{"formula": "orthorhombic FeNi₃", "sg": "Pmmn", "xc": "GGA-PBEsol", "atomic volume [Å³/atom]": 10.6, "measured": "FeNi3 (Pm-3m): volume 11.14 Å³/atom (diffraction)"}
{"formula": "aluminum nitride", "case": "sheet", "xc": "rev-vdW-DF2", "remark": "without LO-TO splitting", "highest Γ-point phonon frequency [cm^-1]": 863}
{"formula": "BiSSbTe₂", "case": "sheet", "xc": "DFT-LDA", "lowest zone-center optical phonon frequency (negative if imaginary) [cm^-1]": 47.29}
{"formula": "Pb2NbTiO6", "sg": "P4/mmm", "case": "+1.2% biaxial strain in the (110) plane", "xc": "PET-OMat-S (machine-learned potential)", "atomic volume [Å³/atom]": 13.4}
{"formula": "trigonal Ge₃Sn", "sg": "P3̄m1", "case": "under biaxial strain of +0.8% in the (0001) plane", "xc": "GFN1-xTB (tight binding)", "atomic volume [Å³/atom]": 26.6}
{"formula": "GeSSe", "case": "sheet, strained +0.8% along both in-plane axes", "xc": "GGA-PBEsol", "remark": "doubtful", "IP [eV]": 5.67}
{"formula": "monoclinic Ge₂N₄Si", "sg": "Cc", "xc": "GGA-PBE", "minimum first-shell distance around Si [Å]": 1.754, "longest Si bond length in the first coordination shell [Å]": 1.786}
{"formula": "orthorhombic BST50", "sg": "Amm2", "xc": "GGA-PBEsol", "longest O bond length in the first coordination shell [Å]": 2.078}
{"formula": "ScInN2", "sg": "Pm", "xc": "PET-OMat-S (machine-learned potential)", "remark": "without LO-TO splitting", "highest Γ-point phonon frequency [cm^-1]": 583}
{"formula": "hexagonal N₃Nb₂V", "sg": "P6̄m2", "case": "under biaxial strain of +3.6% in the (0001) plane", "xc": "r²SCAN", "density of states within about 0.4 eV of the Fermi energy [states/eV per atom]": 0.228, "E(ε) − E(0) [meV atom⁻¹]": 57.22, "⟨σ∥⟩ (tension positive) [GPa]": 23.73}
{"formula": "trigonal AlGa₂In₃P₆", "sg": "P31m", "case": "under biaxial strain of +1% in the (0001) plane", "xc": "HSE06@PBE", "calculated minimum direct band gap [eV]": 1.658}
{"formula": "tin monoxide", "case": "sheet, uniaxial strain of +2% in the sheet plane, transverse to the shortest primitive vector", "xc": "GGA-PBEsol", "electron effective mass m* [m_0]": 0.42}
{"formula": "cubic HfO₆SnSr₂", "sg": "Fm3̄m", "xc": "r²SCAN", "lowest zone-center optical phonon frequency (negative if imaginary) [cm^-1]": -159.3, "average electronic part of the relative permittivity": 3.890, "static refractive index n(0) averaged over directions": 1.972, "optical anisotropy Δn (ne − no)": 0.000}
{"formula": "monoclinic GeO₈Si₃", "sg": "P2/m", "case": "uniaxial [100] strain of -1.6%", "xc": "GGA-PBEsol", "electron effective mass m* [m_0]": 0.46}
{"formula": "Ti3Pd3GeSi2", "sg": "P-62m", "case": "-3.6% biaxial strain in the (0001) plane", "xc": "PET-OMat-S (machine-learned potential)", "atomic volume [Å³/atom]": 14.9}
{"formula": "Cd2Mg2S3Te", "sg": "Pmmm", "case": "at 4 GPa", "xc": "r2SCAN+D4", "density of states within about 0.2 eV of the Fermi energy [states/eV per atom]": 0.053}
{"formula": "trigonal C₂NbSi", "sg": "P3m1", "xc": "PET-OMat-S (machine-learned potential)", "atomic volume [Å³/atom]": 12.4}
{"formula": "monoclinic Cr₂FeS₂Se₂", "sg": "C2/m", "case": "under biaxial strain of -0.8% in the (001) plane", "xc": "GGA-PBE", "atomic volume [Å³/atom]": 17.2}
{"formula": "rhombohedral BaHf₂O₆Sr", "sg": "R3m", "xc": "DFT-LDA", "remark": "doubtful", "harmonic mean of the directional hole effective masses [m_0]": 1.307}
{"formula": "hexagonal tantalum phosphide", "sg": "P6̄m2", "xc": "PET-OMat-S (machine-learned potential)", "polycrystalline shear modulus in the Voigt-Reuss-Hill approximation [GPa]": 126.6, "VRH-averaged elastic modulus E [GPa]": 313.0, "second-order elastic constant C11 [GPa]": 291.2, "second-order elastic constant C12 [GPa]": 123.2, "second-order elastic constant C13 [GPa]": 135.8, "second-order elastic constant C33 [GPa]": 439.3}
{"formula": "orthorhombic Si₈Ta₃Zr", "sg": "Amm2", "xc": "GGA-PBEsol", "density of states within about 0.4 eV of the Fermi energy [states/eV per atom]": 0.415}
{"formula": "tetragonal BrNa₂PTl₂", "sg": "P4mm", "xc": "GGA-PBEsol", "remark": "doubtful: the gap is so narrow that the bands may be inverted", "harmonic mean of the directional hole effective masses [m_0]": 0.560}
{"formula": "orthorhombic silica", "sg": "Pccn", "xc": "GGA-PBEsol", "a-axis lattice constant [Å]": 4.729, "cell parameter along the b axis [Å]": 8.093, "c-axis lattice parameter [Å]": 8.637, "ρ [g/cm³]": 2.415, "average nearest-neighbor distance ⟨dNN⟩ [Å]": 1.616, "minimum first-shell distance around Si [Å]": 1.610, "measured": "SiO2 (hexagonal quartz-like): density 2.65 g/cm³"}
{"formula": "hexagonal GeTi", "sg": "P6₃/mmc", "xc": "GGA-PBE", "mean Fermi velocity ⟨vF⟩ [10⁵ m/s]": 3.079}